DFT results

r2SCAN+rVV10 predicts that a wurtzite-phase Al0.75Sc0.25N(0001) layer between two copper (111) contacts held at the same potential (abrupt-interface single-domain slab with 8 cation planes, minority cations forming ordered zigzag chains, film lattice imposed in plane on fcc Cu, polarization directed toward higher plane numbers) (remark: not checked against measurements) has an average atoms-in-molecules (AIM) charge per cation in cation layer 1 of 2.26 e, an average atoms-in-molecules (AIM) charge per cation in cation layer 2 of 2.27 e, an average atoms-in-molecules (AIM) charge per cation in cation layer 3 of 2.27 e, an average atoms-in-molecules (AIM) charge per cation in cation layer 4 of 2.27 e, an average atoms-in-molecules (AIM) charge per cation in cation layer 5 of 2.27 e and an average atoms-in-molecules (AIM) charge per cation in cation layer 6 of 2.27 e.
transition-state theory on rev-vdW-DF2//r2SCAN+rVV10 predicts that the reaction MoO2Br2 → MoOBr2* + O* on clean Ru(0001) (10 Pa gas pressure, 1.01 nm² cell) (remark: this method missed its lab check on sticking probabilities; a higher saddle may lie on the way; a lower path may exist; a structure isn't fully relaxed; the adsorbed molecule has a nearly broken bond; with estimated vibrations) has a log10 of the forward rate constant from the adsorbed state (s⁻¹) at 250 °C of -0.8.
rev-vdW-DF2//r2SCAN+rVV10 predicts that the reaction HBr(g) → Br(surface) + 1/2 H2(g) on Br-adsorbed Al(110) (θ = 4.4 Br/nm², initially adsorbate-free surface) (0.90 nm^2 surface supercell) (remark: r2SCAN+rVV10 missed its lab check) has a mean ΔE_rxn from zero up to this coverage of -1.54 eV.
r2SCAN+rVV10 predicts that an MFM capacitor of tetragonal (P4mm) PbTiO3 (001) with its Co-terminated CoAl(001) top and bottom electrodes shorted (monodomain ferroelectric of 17 cation planes with PbO terminations, CsCl-type CoAl epitaxially strained to it, atomically sharp interfaces, planes counted from the interface with negative bound polarization charge) (remark: not checked against measurements) has a local density of states at the Fermi energy in cation plane 7 of 4.5e-05 per eV per cation, a local density of states at the Fermi energy in cation plane 8 of 2.4e-05 per eV per cation, a local density of states at the Fermi energy in cation plane 9 of 2.4e-05 per eV per cation, a local density of states at the Fermi energy in cation plane 10 of 0.00034 per eV per cation, a local density of states at the Fermi energy in cation plane 11 of 0.00019 per eV per cation and a local density of states at the Fermi energy in cation plane 12 of 0.0082 per eV per cation.
RPBE//rev-vdW-DF2 predicts that the reaction SiIOH* → SiOH* + I* on Si-terminated hexagonal MoSi2(10-11) (remark: the saddle has no imaginary mode on a rigid slab; the barrier may be too low, as DFT didn't follow the whole path) has an intrinsic activation energy of the surface step, from the adsorbed reactant of 0.31 eV.
r2SCAN-D4//ωB97X-D3(BJ) gives the gas-phase dissociation PH(OMe) → PH + OCH3 (remark: not checked against measurements) an energy required to break the bond at T = 0 K of 3.15 eV.
LAK on r2SCAN geometries gives an In atom (bonded to 5 O; 3.75 Å from the defect) at an O vacancy holding one H (charge -1; as H on metal; the missing O was bonded to 1 In and 2 Ga; nearest metals Ga at 2.0 Å, In at 2.1 Å, Ga at 2.2 Å, Ga at 2.6 Å and Ga at 3.4 Å) in amorphous In-Ga-Zn oxide (In:Ga:Zn = 2:3:1) (remark: such values missed their lab check, which had only other elements; a learned potential made the glass; it may ionize in a larger cell; metals trap two of the electrons, and in HSE06 such forms are almost never as stable as charge +1) a C_Q(¹¹⁵In) of 232 MHz.
RPBE predicts that L12 LaTl3 in Pm-3m has a cell length a of 4.976 Å. As measured, it has a = 4.799 Å (experimental value quoted from Havinga et al. 1970).
ωB97M-V/SMD//B3LYP-D4 with 12 explicit outer waters predicts that the aqueous equilibrium [Au(H2O)2]⁺ + C3H3N2⁻ ⇌ [Au(C3H4N2)(OH)] + H2O (ligand, in any protonation state: imidazole) (remark: this method missed its lab check; the method's mean absolute error on like measurements is 1.8 log units) has a log stability constant (log₁₀ K) at 25 °C of 20.2 and a standard Gibbs free energy of reaction at 25 °C of -115.4 kJ mol⁻¹.
r2SCAN+rVV10 gives O-deficient orthorhombic Pca2_1 ZrO2 with uncompensated vacancies on 3.12% of the O sites ((001) film under +2% biaxial epitaxial strain, Zr32O62 cell) a mass density ρ of 5.849 g/cm^3 and an effective infrared-active mode frequency of 292 1/cm.
r2SCAN+rVV10//rev-vdW-DF2 gives AlH2Cp adsorbed on Al-terminated Al3Ti(110) (remark: the same calculation in rev-vdW-DF2 missed its lab check) a formation energy (against AlH2Cp(g)) of -2.45 eV and a ΔEf (vs. Al(s), CH4(g), H2(g)) of 4.96 eV.
r2SCAN+rVV10 gives the La_Hf defect at the head-to-tail 90° (011) domain wall in Pca21 Hf0.5Zr0.5O2 (a twin that exchanges b and c, by the operation (a,c,b), cations ordered in planes that alternate along a, charge -1, defect at (0, 0, 0) of the non-polar parent's cell, one defect per 75 Å² of wall, wall moving with oxygen staying in its cation tetrahedron) (remark: not checked against measurements) an energy barrier for moving the defect-free domain wall over the same wall area of 0.067 eV.
PBE0-D3(BJ)/SMD//B3LYP-D4 predicts that the aqueous cleavage of the Ge-H bond of GeH2(GeH3)-H (a cluster model of germanium) by HF (3 further explicit waters, etchant at 1 mol/L, direct path with no adduct) (remark: this method missed its lab check) has a ΔG(separated reactants → reactant complex) at 25 °C of 28.1 kJ mol⁻¹, a ΔG‡ vs. separated reactants (Ge–F formation, Ge–H cleavage, 4 H transfers, 25 °C) of 140.4 kJ mol⁻¹ and a ΔG(separated reactants → product complex) at 25 °C of 26.4 kJ mol⁻¹.
r2SCAN+rVV10 gives the reaction Hf* + 4 F* + 2 HBr(g) → HfF2Br2(g) + 2 HF(g) at the added Hf atom (originally bonded to 6 F) on HfF4(100) with one added HfF4 unit (1.52 nm^2 surface supercell) (remark: this method missed its lab check on which materials etch) a net reaction energy per atom removed of 2.48 eV.
LAK ΔSCF on r2SCAN geometries gives an O atom (neighbours Ga at 1.82 Å (which has 4 O), Ga at 2.05 Å (5 O), In at 2.19 Å (5 O); 2.48 Å from the defect) at an O vacancy holding one H (charge -1; as H on metal; the missing O was bonded to 1 In and 2 Ga; nearest metals In at 1.5 Å, Ga at 1.7 Å, Ga at 2.7 Å, Ga at 3.5 Å and In at 3.7 Å) in amorphous InGaO_x (In/Ga = 1/1) (remark: not checked against measurements; a learned potential made the glass; metals trap two of the electrons, and in HSE06 such forms are almost never as stable as charge +1; without the cell's charged background, about 0.2 eV higher per unit of positive charge) an O 1s core-level binding energy shift relative to the O average in the defect-free film of -0.59 eV.
PBE0-D3(BJ)/SMD//B3LYP-D4 predicts that the aqueous cleavage of the Si-N bond of SiF3-N(SiH3)2 (a cluster model of silicon nitride) by water (helped by H2SO4) (3 further explicit waters, etchant at 1 mol/L, its parts already together, an alternative to the lowest path found, associative path) (remark: this method missed its lab check; ωB97M-V's Si-N barriers are far below those from measured etch rates) has a Gibbs energy of activation at 25 °C taken as the largest increase from the reactants or any preceding minimum of 54.2 kJ mol⁻¹.
ωB97M-V//ωB97X-D3(BJ) gives gaseous SnF (name: tin monofluoride) (remark: not checked against measurements) an IE_v of 7.29 eV, an IE_ad of 7.23 eV, a vertical electron affinity EA_v of 0.97 eV, an AEA of 1.05 eV and an E(neutral) − E(anion) at the anion's equilibrium geometry of 1.10 eV.
PBEsol on HSE06 geometries predicts that tin-site titanium in rutile SnO2 in P4_2/mnm (charge +1, spin 1/2, about C2v symmetry, nucleus: Sn with 6 O at 2.06 to 2.09 Å, 3.73 Å from the atom with the most spin, mean of 2 alike) has a spin-up minus spin-down electron count in the atom's Voronoi cell of -0.001 electrons.
ωB97M(2) with measured sublimation enthalpies and rev-vdW-DF2's formation energy of the solid gives the reaction 2 Ni(tmeda)Cl2(g) + 7 Al(CH3)3(g) → Ni2Al3(s) + 4 Al(CH3)2Cl(g) + 2 tmeda(g) + 13 CH3(g) (tmeda: tetramethylethylenediamine) (remark: the same calculation in ωB97M-V missed its lab check) a ΔH(298 K) of reaction of 17.80 eV.
LAK on r2SCAN geometries predicts that GaAs:C (F-43m, N_C = 6.9×10²⁰ cm⁻³, 3.12% of As sites) (periodic neutral impurities, r2SCAN lattice of the undoped host, spin-orbit coupling neglected) (remark: the same calculation in HSE06 missed its lab check) has a calculated Δ(EC − EV) of the pristine host with the same density p of jellium-compensated holes of 0.000 eV, an optical gap widening in a charged cell of the undoped host with as many holes and a uniform negative background of 0.414 eV, a hole optical mass in the jellium-doped pure host at equal carrier density of 0.427 m_e and an unscreened plasma frequency ħω_p (undoped host, same hole density, compensating jellium) of 1.49 eV.
HSE06 on r2SCAN geometries predicts that an O atom (bonded to 4 Zn at 1.94 to 1.97 Å) in amorphous In-Ga-Zn oxide (In:Ga:Zn = 1:1:4) (defect-free, quenched sample 3) (remark: such values missed their lab check; a learned potential made the glass) has a ¹⁷O quadrupole coupling C_Q (eQV_zz/h) of -2.37 MHz.
DFT-LDA predicts that wurtzite GaN with La on 8.33% of the cation sites ((0001) film at +1% biaxial strain, one quasi-random Ga44La4N48 cell, single domain) (remark: the same calculation in r2SCAN+rVV10 missed its lab check) has an effective thin-film piezoelectric coefficient d33,f (substrate-clamped, along the surface normal) of 3.42 pm/V.
CCSD(T)//ωB97X-D3(BJ) gives F-atom loss on electron ionization of gaseous SrF2 (products: SrF⁺ + F + 2 e⁻) (remark: not checked against measurements) a minimum energy thermochemically required for the reaction at 0 K of 11.27 eV.
r2SCAN meta-GGA gives LiRuIn2 in Fm-3m (geometry optimized at the r²SCAN level) a Sharvin conductance per unit area through the (001) plane of 0.767 ×10¹⁵ S/m², a Sharvin conductance per unit area through the (110) plane of 0.756 ×10¹⁵ S/m² and a Sharvin conductance per unit area through the (111) plane of 0.744 ×10¹⁵ S/m².
optB88-vdW//rev-vdW-DF2 gives the reaction Co(tmeda)(C2H5)Cl* + H* → Co(tmeda)Cl* + C2H6* on Al/Co-terminated CoAl(110) (tmeda: tetramethylethylenediamine) (remark: this method puts whole depositions too far uphill; the program warned about an electronic state) a ΔE_rxn (species adsorbed separately) of -0.90 eV.
LAK on r2SCAN geometries gives an O atom (neighbours Ga at 1.84 Å (which has 3 O), Ga at 1.93 Å (5 O), Zn at 2.09 Å (4 O); 3.57 Å from the defect) at an O vacancy (charge +1; the missing O was bonded to 2 Ga and 2 Zn; nearest metals Ga at 2.2 Å, Ga at 2.3 Å, Zn at 2.4 Å, Zn at 2.6 Å and Ga at 3.5 Å) in amorphous GaZnO_x (Ga/Zn = 2/1) (remark: not checked against measurements; a learned potential made the glass; this form is never the stable one in HSE06) an isotropic ¹⁷O hyperfine constant a_iso of -58.1 MHz, a ¹⁷O hyperfine principal value (smallest in magnitude) of -38.3 MHz, a ¹⁷O HFC tensor principal value of intermediate magnitude of -38.8 MHz and a largest-magnitude principal value of the ¹⁷O hyperfine tensor of -97.2 MHz.
HSE06 hybrid DFT predicts that Fe on Zn's site in wurtzite ZnO in P63mc (in its lowest form at each charge) (remark: not checked against measurements) has a lowest diagonal component of the elastic dipole tensor in its principal axes, for charge state +1 and a Fermi level at the valence band edge (positive if it swells the crystal) of 0.9 eV, an intermediate principal component of the defect elastic dipole in charge state +1, Fermi energy at the valence-band maximum, positive for a defect that expands the host of 2.2 eV and a maximum eigenvalue of the elastic dipole tensor Pij for q = +1 and EF = E_VBM (positive = expansive) of 2.2 eV.
r2SCAN ΔSCF on r2SCAN+rVV10 geometries gives an O atom (in Cl3H2HfO3Zr; bonded to H and Hf; accepting an H bond from O) of the adsorbed product of the step Hf-O-H* + ZrCl4 → Hf-O-ZrCl3* + HCl (earlier: HfCl4 binds at O-H and loses Cl as HCl, then H2O replaces the grafted group's Cl with OH, releasing HCl (three times)) on silanol-terminated SiO2 (α-cristobalite, (101) face) with 4.9 single ≡Si–OH sites per nm² (0.61 nm⁻² coverage) (remark: not checked against measurements; the product may have lower forms) an O 1s chemical shift referenced to the oxygen atom bonded to 2 H in the free H2O molecule of -1.71 eV, a ΔBE_initial(O 1s) vs. O bonded to 2 H in H2O(g) of 0.87 eV and a core-hole screening part of the O 1s CLS relative to O coordinated to 2 H in an isolated H2O molecule of -2.58 eV.
harmonic transition-state theory on RPBE//rev-vdW-DF2 predicts that the reaction NiCp(NO)* → Ni(Cp)* + NO* on Ni/Si-terminated NiSi(010) (axes b < a < c) has a lg(k_fwd/s⁻¹) at 200 °C of 9.8, a lg(k_fwd/s⁻¹) at 300 °C of 10.4, a lg(k_fwd/s⁻¹) at 400 °C of 10.7, a log10 kb (s⁻¹ per site, unit coverages) at 300 °C of 7.7 and a log10 of the reaction probability per incident gas molecule at 300 °C of 0.0.
DD-RSH-CAM gives aluminum-site ruthenium in α-Al2O3 (remark: not converged with the cell's size; less sure for a partly filled d or f shell; a charge may not be stable; the carriers may be the host's own; the host's gap may be too wide) a trap level Et − Ev (3+/2+) of 0.24 eV and a trap depth Ec − Et (3+/2+) of 9.74 eV.
r2SCAN-D4/SMD//B3LYP-D4 predicts that HF2⁻-mediated Zr–O bond scission in the ZrO2 model cluster Zr(OH)2F-OZr(OH)3 in water (3 additional explicit H₂O, etchant at 1 mol L⁻¹, path starting with binding of the new group at the metal center) (remark: this method missed its lab check; includes the metal's uptake of water; the metal may hold too few waters; forms with a further bridge, which can be much lower, were left out) has a ΔG(separated reactants → product complex) at 25 °C of -138.2 kJ mol⁻¹.
RPBE//rev-vdW-DF2 predicts that decomposition of adsorbed Al(CH3)F to adsorbed AlF and adsorbed CH3 on the Mo(321) surface has an intrinsic activation energy of the surface step, from the adsorbed reactant of 0.05 eV.